We ran PBEsol on AlGa4P3As2 (R3m) and found that its ρ_calc is 4.306 g/cm3, its ⟨dNN⟩ is 2.374 Å, its lattice parameter a is 3.911 Å, its c lattice constant is 47.92 Å and its mean Al-site bond distance (CN = 4) is 2.400 Å.
We ran PBEsol on wurtzite indium monoarsenide (P6₃mc) and found that its average volume per atom is 28.2 Å3/atom. Experimentally, InAs (F-43m) has a volume of 27.79 Å³/atom (diffraction).
When dolomite-type BaB₂SnO₆ is calculated with PBEsol, the average volume per atom is 12.9 Å3/atom.
We ran LDA on RuNi₃CuAl₅ (P4mm) and found that its D(E) averaged from about 0.2 eV below to about 0.2 eV above EF is 0.327 states/eV per atom.
When AuAgSn2 (Imm2) is calculated with LDA, the ρ_calc is 10.37 g/cm3, the ⟨dNN⟩ is 2.760 Å, the lattice parameter a is 4.267 Å, the lattice parameter b is 10.96 Å, the c lattice constant is 7.428 Å and the mean Ag-site bond distance (CN = 8) is 2.803 Å.
We ran HSE06@PBE on SrMgSe₂ (R3̄m) (-2.25% (0001) biaxial strain, out-of-plane dimension fixed) and found that its calculated bandgap is 3.12 eV.
We ran PBEsol on a free-standing 2D crystal of Nb₃S₄Se₂ and found that its calculated bandgap is 0.00 eV.
When Y₂Sc₄AlN₇ (Imm2) is calculated with PBE, the E_f is -1.63 eV per atom.
When NiWO₄ (nickel tungsten oxide) (P2/c) (+3% uniaxial strain parallel to [100]) is calculated with PBEsol (remark: not the ground state), the magnetization M is 0.33 Bohr magnetons per atom.
When LiBaLaTeO₆ (F4̄3m) is calculated with LDA+U, the calculated bandgap is 3.47 eV.
We ran PBEsol on NdCrO₃ (neodymium orthochromite) (Pm3̄m) (remark: not the ground state) and found that its E_f is -2.72 eV per atom.
When W₄S₅Se₃ (Pm) (Pm ordering, 25% unlike pairs) is calculated with MACE-MPA-0+D3(BJ) (machine-learned potential), the E_f is -0.81 eV per atom.
We ran PBEsol on MgZnSSe (P3m1) (under uniaxial strain of +1.6% in the [0001] direction, other dimensions fixed) (remark: without LO-TO splitting) and found that its highest Γ-point phonon frequency is 345 1/cm.
We ran PET-OMAD-S (machine-learned potential) on BaSrZrNbO6 (P4mm) (-1.2% biaxial strain in the (100) plane) and found that its average volume per atom is 13.6 Å3/atom.
We ran PBEsol on InGa₂As₃ (I4̄m2) (remark: doubtful) and found that its C44 is 43.45 GPa, its isotropic Poisson ratio (VRH) is 0.267, its Vickers hardness (empirical model) is 5.043 GPa, its polycrystalline longitudinal elastic wave velocity vl is 4.406 km s⁻¹, its polycrystalline shear wave velocity is 2.483 km s⁻¹ and its Debye temperature (elastic) is 283.2 K.
We ran SevenNet-0+D3(BJ) (machine-learned potential) on LiAgAu2Br8 (P-1) and found that its E_f is -0.64 eV per atom.
When cubic Laves phase CaAl₂ is calculated with PBEsol, the average volume per atom is 20.9 Å3/atom. When CaAl2 (Fd-3m) is measured, the volume is 21.49 Å³/atom (diffraction).
We ran PET-OMat-S (machine-learned potential) on MgZn₂O₃ (Cm) (biaxial ε∥ = -2%, (001) plane) and found that its strain energy per atom is 6.263 meV atom⁻¹ and its mean in-plane normal stress in the tension-positive convention is -4.201 GPa.
We ran PBEsol on TiCo (Pm3̄m) (keeping the TiOs lattice) and found that its Debye temperature (elastic) is 400.0 K. Experiment gives unstrained TiCo (Pm-3m) a Debye temperature of 400 K (from elastic constants, quoted from Siethoff).
We ran rev-vdW-DF2 on Zn₂SeTe (P4̄m2) (remark: without LO-TO splitting) and found that its highest Γ-point phonon frequency is 196 1/cm.
We ran revPBE on CHf₂O₆ (C2) and found that its E_f is -2.39 eV per atom.
We ran rev-vdW-DF2 on Pb₂Ga₂S₅ (P3̄m1) and found that its D(E) averaged from about 0.2 eV below to about 0.2 eV above EF is 0.072 states/eV per atom.
We ran PBEsol on Sn₂S₃Se (Imm2) (biaxial ε∥ = +0.75%, (001) plane) and found that its average volume per atom is 24.1 Å3/atom.
We ran PBEsol on In₂NP (P3̄m1) (remark: doubtful) and found that its avg. Fermi velocity vF is 7.040 10⁵ m/s.
When PdNiB₂ (Pmn2₁) is calculated with revTPSS (remark: doubtful: it includes the strain energy of another functional's geometry), the E_f is -0.16 eV per atom.
When WHfO4 (P21/c) is calculated with PBEsol, the mean Hf-site bond distance (CN = 6) is 2.092 Å.
When GaBP2 (P3m1) is calculated with PET-OMat-S (machine-learned potential), the average volume per atom is 16.0 Å3/atom.
When MnFe₃ (P2/m) (+1.12% [001]/[010] shear strain) is calculated with PET-OMat-S (machine-learned potential), the strain energy per atom is 0.461 meV atom⁻¹ and the shear stress is 1.173 GPa.
When a free-standing 2D crystal of Hf₂ZrSnSe₈ (biaxial in-plane strain ε = -0.5%) is calculated with PBEsol, the strain energy per atom is 0.557 meV atom⁻¹ and the mean in-plane 2D stress (positive = tensile) is -0.404 N/m.
We ran r2SCAN on BaSrNiWO₆ (F4̄3m) (+1.6% uniaxial strain parallel to [001]) and found that its ρ_calc is 7.291 g/cm3, its ⟨dNN⟩ is 2.118 Å, its smallest first-neighbour distance of strontium is 2.813 Å, its d_max from Sr to its first coordination shell is 2.842 Å and its strain averaged over the two transverse directions is -0.468 %.
We ran PBE+D3(BJ) on NbAsI (P3m1) and found that its lattice parameter a is 3.563 Å, its c lattice constant is 6.253 Å, its ρ_calc is 7.119 g/cm3 and its ⟨dNN⟩ is 2.676 Å.
We ran PET-MAD-S 1.6 (machine-learned potential) on Sn₂GePb (P3m1) and found that its C44 is 16.19 GPa.